First-principles data

## alpha-CuInSe2(110) slab, 4.2 Å thick film
LDA results
ionization energy: 5.3 eV
observed: CuInSe2 (I-42d): ionisation energy = 5.65 eV (single crystal, (011) face, photoelectron spectroscopy)

## SrCaO2 (space group P-6m2), (11-20) surface, 8.5 Å film
PBE+D3(BJ) results
ionization energy: 2.3 eV

## half-Heusler YPtBi(110) slab, 9.5 Å thick film
GGA-PBE results
remark: doubtful: the k-points may have missed a band edge, or a crossing of bands
ionization energy: 3.7 eV

## InP, (110)-oriented film, thickness of about 8 Å, with substitution of the outermost P by Sb
GGA-PBEsol results
ionization energy: 4.2 eV

## Hg2Zn3S5, (11-20)-oriented film, around 8 Å in thickness, indices relative to the ordered structure's axes, outermost S exchanged for Te
PBE0@PBE results
ionization energy: 6.5 eV

## CdZn4SSe4(100) slab (space group Imm2), 4.1 Å thick film
GGA-PBE results
ionization energy: 5.9 eV

## ZrO2, (100) film, about 8 Å thick, with S for the outermost O
GGA-PBEsol results
ionization energy: 6.5 eV

## AlCl3 (space group C2/m), sheet, 1 layer
optB88-vdW results
ionization energy: 8.2 eV

## Mg4SiGe(101) slab (space group P4/mmm), 10.9 Å thick film
LDA results
ionization energy: 3.5 eV

## GaAlAs2(010) slab (space group Cm), 4.0 Å thick film
GGA-PBEsol results
ionization energy: 5.5 eV

## WSe2, sheet
GGA-PBE results
ionization energy: 5.0 eV

## scheelite-type AgReO4(001) slab, 5.7 Å thick film
HSE06@PBE results
ionization energy: 8.4 eV

## LiCa4GaAs4(010) slab (space group Cm), 4.2 Å thick film
GGA-PBE results
ionization energy: 4.5 eV

## CdI2 (space group R-3m), nanosheet, 2-layer slab
PBE+D3 results
ionization energy: 6.3 eV

## GeSiO4 (space group Pmn21), (100) surface, 7.0 Å film
HSE06@PBE results
ionization energy: 8.3 eV

## CaCuP(11-20) slab (space group P63/mmc), 8.0 Å thick film
r²SCAN results
ionization energy: 3.7 eV

## InGaO3(0001) slab (space group R-3), 14.1 Å thick film
HSE06@PBE results
ionization energy: 7.5 eV

## SiO2(110) slab (space group I-4), 18.8 Å thick film
AM05 results
ionization energy: 8.1 eV
observed: SiO2 (amorphous): ionisation energy = 9.4 eV

## Al5PAs3Sb(010) slab (space group Imm2), 8.2 Å thick film
HSEsol results
ionization energy: 5.5 eV

## cuprite-type Ag2O(111) slab, 5.4 Å thick film
r²SCAN results
ionization energy: 5.4 eV

## β-Si3N4(0001) slab (space group P63/m), 4.4 Å thick film
PBE+D3(BJ) results
ionization energy: 6.0 eV

## FeSe2 (space group Pa-3), (001) surface, 8.6 Å film
GGA-PBE results
remark: doubtful
ionization energy: 4.5 eV

## zinc-blende ZnSe (space group F-43m), (110) surface, 8.1 Å film
GGA-PBEsol results
ionization energy: 5.7 eV
observed: ionisation energy = 6.82 eV ((110) face, photothreshold)

## CdHgZnTe3(010) slab (space group Imm2), 6.9 Å thick film
GGA-PBE results
ionization energy: 5.1 eV

## MoSe2, sheet
r2SCAN+rVV10 results
ionization energy: 5.6 eV

## InGaPSb (space group R3m), (11-20) surface, 8.4 Å film
GGA-PBEsol results
ionization energy: 4.8 eV

## BPS4(100) slab (space group I-4), 10.6 Å thick film
PBE0@PBE results
ionization energy: 6.5 eV

## CaCl2(111) slab (space group Fm-3m), 3.8 Å thick film
SCAN results
ionization energy: 7.7 eV

## Cd3SSe2(100) slab (space group I-4m2), 8.6 Å thick film
GGA-PBEsol results
ionization energy: 5.8 eV

## SnGeSi(010) slab (space group Cm), hydrogen-terminated film, 8.3 Å thick
GGA-PBEsol results
ionization energy: 4.6 eV

## LaSO(110) slab (space group Cmce), 5.4 Å thick film
r²SCAN results
ionization energy: 4.2 eV

## zinc-blende GaP(110) slab (space group F-43m), 21.1 Å thick film
HSE results
ionization energy: 5.8 eV
observed: ionisation energy = 5.95 eV ((110) face)